DFT results

Compound, Symmetry, Case, Theory, Result, experimental value
AgInS2, No. 166, -, DFT-PBEsol, C44 -4.34 GPa, -
Hf2AlNbN4, No. 119, -, SevenNet-l3i5 (machine-learned potential), C44 50.13 GPa; ν_VRH 0.355; longitudinal wave velocity of the polycrystalline aggregate 6.177 km/s; vt (polycrystal) 2.926 km/s; Debye temperature derived from elastic moduli 440.9 K, -
KHgAs, No. 194, -, DFT-PBEsol, C44 11.36 GPa; ν_VRH 0.259; longitudinal wave velocity of the polycrystalline aggregate 2.965 km/s; vt (polycrystal) 1.692 km/s; Debye temperature derived from elastic moduli 181.1 K, -
rocksalt NaBr, No. 225, at 2 GPa, DFT-PBEsol, C44 9.80 GPa; ν_VRH 0.292; longitudinal wave velocity of the polycrystalline aggregate 3.807 km/s; vt (polycrystal) 2.062 km/s; Debye temperature derived from elastic moduli 237.5 K, "NaBr (Fm-3m) at ambient pressure: Poisson's ratio = 0.27 (single crystal, 300 K, isotropic average of handbook single-crystal elastic constants), longitudinal speed of sound = 3.33 km/s (298 K), transverse speed of sound = 1.885 km/s (298 K); NaBr (NaCl structure, Fm-3m) at ambient pressure: Debye temperature = 224 K (298 K, from elastic constants); NaBr (rock-salt, Fm-3m) at ambient pressure: C44 = 9.7 GPa (single crystal, 293 K)"